1. Hg30Be8SnTcSe40 (P1, #1): hybrid DFT (HSE06) calculated band gap 0.49 eV
2. V2MnB2 (P4/mbm): DFT (r2SCAN) volume 9.2 Å³ per atom
3. ordered Hf0.25Ti0.75N (P6_3/mmc, #194): DFT (r2SCAN) energy of formation -1.90 eV per atom
4. B1 BaO, start: r²SCAN: G0W0@r²SCAN least direct gap by G0W0 from r2SCAN 3.85 eV, excess of the least direct gap over the band gap by G0W0 from r2SCAN 0.00 eV [observed: smallest direct gap = 3.98 eV (NaCl type, single crystal, 2 K, direct gap at X point)]
5. LiNiIrSi (F-43m), (110) surface: DFT (r2SCAN) adsorption energy of COOH by r2SCAN -2.17 eV, adsorption energy of HCOO by r2SCAN -2.18 eV, adsorption energy of COOH less that of HCOO by r2SCAN 0.01 eV
6. CoRu2Zn (P-6m2, #187): DFT (r2SCAN) energy of formation 0.14 eV per atom
7. Ti20S21 (Pmm2, #25): r²SCAN+D3 energy of formation -1.67 eV per atom
8. Ga2ZrSn4O13 (P2/m, #10): hybrid DFT (HSE06) calculated least direct gap 3.10 eV, calculated band gap with spin-orbit coupling 3.10 eV, density 6.31 g/cm³, energy above competing phases 20 meV/atom
9. B3 ZnO (110) surface: r²SCAN+rVV10 semilocal electron affinity 5.08 eV, semilocal ionisation energy 6.16 eV [observed: ZnO (P63mc): electron affinity = 4.5 eV, ionisation energy = 7.47 eV]
10. Ba3SnSi3Se (R3c, #161): hybrid DFT (HSE06) calculated least direct gap 1.46 eV, calculated band gap with spin-orbit coupling 1.46 eV
11. Cr7C5 (C2/m): DFT (r2SCAN) volume 9.2 Å³ per atom
12. BaCa4Pt2In (C2/m): DFT (r2SCAN) volume 29.7 Å³ per atom
13. RbBaSnNbO6 (F-43m): DFT (r2SCAN) density 6.45 g/cm³, cohesive energy 5.54 eV/atom
14. RuTa4N3 (P-6m2): DFT (r2SCAN) volume 12.1 Å³ per atom
15. SnO2 (P321, #150): hybrid DFT (HSE06) calculated band gap 2.88 eV [observed: SnO2 (P42/mnm): optical gap = 3.63 eV (powder, diffuse reflectance)]
16. (N2)(N2O4) (P4_2/mnm, #136): r²SCAN+rVV10 volume 15.2 Å³ per atom
17. LiBiSe2 (R-3m, #166): QSGW with the vertex band gap by QSGW with the vertex 1.65 eV, least direct gap by QSGW with the vertex 1.65 eV
18. TlAlS2 (C2/c, #15): hybrid DFT (HSE06) calculated least direct gap 2.61 eV, calculated band gap with spin-orbit coupling 2.31 eV
19. γ''-NbNi3 (112) surface, slab: large: RPBE adsorption energy of C by RPBE 2.38 eV, adsorption energy of O by RPBE -0.79 eV, adsorption energy of C less that of O by RPBE 3.17 eV
20. LaZn3As3 (11-26) surface (R-3, #148): DFT (r2SCAN) surface energy 0.67 J/m²
21. MgNiO2 (R-3m, #166): r²SCAN+U energy of formation -2.14 eV per atom
22. SrSb3S3Br5 (P1, #1): r²SCAN+rVV10 density 4.63 g/cm³, energy above competing phases 62 meV/atom, cohesive energy 3.16 eV/atom
23. Nb20Co3Pt6Al (Pm, #6): DFT (r2SCAN) calculated band gap 0.00 eV
24. Cu3O4 (C2/m, #12): r²SCAN+U+rVV10 largest atomic moment 0.56 μB, magnetisation 0.00 T, size of the spin polarisation at Fermi level 0.00 %, lead of parallel spins over the best other order -9 meV per magnetic atom
25. Zr7VFeNi7As8 (Pm, #6): DFT (PBEsol) (remark: the magnetic order is undecided) net moment 0.00 μB per atom
26. SrHPO4 (P1, #1): hybrid DFT (HSE06) energy of formation -2.52 eV per atom [observed: SrHPO4 (phase not stated): formation enthalpy = -431.3 kcal/mol (298 K)]
27. Be2SiC2 (102) surface (P4_2/nmc, #137): DFT (r2SCAN) surface energy 1.63 J/m²
28. Pb2Lu17Ta5O42 (C2): HSEsol net moment 0.00 μB per atom
29. Cs2Mo3Re3Sb3Se3 (P-6, #174): hybrid DFT (HSE06) calculated band gap 0.82 eV
30. LuGeSe3 (P2_1/c, #14): r²SCAN+D4 shear modulus 33 GPa, Young's modulus 81 GPa
31. ScCu4Ag (F-43m, #216): DFT (r2SCAN) shear modulus 49 GPa, Young's modulus 130 GPa
32. NiPd3Si4 (P21/m), (011) surface, no spin: DFT (r2SCAN) work function 4.75 eV